Calculated properties

With r2SCAN meta-GGA, we obtain for NaRbLa₂O₄ [P6̄m2] a cell volume per atom of 18.1 Å³ per atom.
Calculations on cubic In₂Ge₂O₇ ([110] axis strained uniaxially by +2.4%) with r2SCAN meta-GGA yield a cell volume per atom of 10.6 Å³ per atom. When unstrained In2Ge2O7 (C2/m) is measured, the volume is 12.73 Å³/atom (300 K, diffraction).
With CHGNet 0.3.0 (machine-learned potential), we obtain for Ba₃RuSb₂O₆ [P3̄m1] a cell volume per atom of 18.5 Å³ per atom.
Calculations on AlB₆N₇ [R3] with DFT (PBEsol) yield a cell volume per atom of 9.4 Å³ per atom.
Calculations on Kr [P63/mmc] with r2SCAN+D3(BJ) (remark: doubtful: two programs disagree under rev-vdW-DF2) yield a cell volume per atom of 44.7 Å³ per atom.
Calculations on WC-type MoC (ε_biax = +1.5% in the (0001) plane) with SCAN yield a cell volume per atom of 10.5 Å³ per atom.
Calculations on CdMg3S4 [I-42m] with r2SCAN meta-GGA yield a cell volume per atom of 23.2 Å³ per atom.
With r2SCAN meta-GGA, we obtain for BiO2 [C2/c] (+1% biaxial strain in the (001) plane) a cell volume per atom of 14.4 Å³ per atom. When unstrained BiO2 (C2/c) is measured, the volume is 13.98 Å³/atom (diffraction).
With DFT (PBEsol), we obtain for GeMo₂C₂Sn [I4̄m2] a cell volume per atom of 16.6 Å³ per atom.
With HSE06 hybrid DFT, we obtain for CdZnTe₂ [P4̄m2] a cell volume per atom of 32.0 Å³ per atom.
With DFT (PBEsol), we obtain for RbGdTe₂ [R3̄m] a cell volume per atom of 36.6 Å³ per atom.
With r2SCAN meta-GGA, we obtain for Ti₅Ni₂Si₂Ge₂ [P3m1] a cell volume per atom of 15.2 Å³ per atom.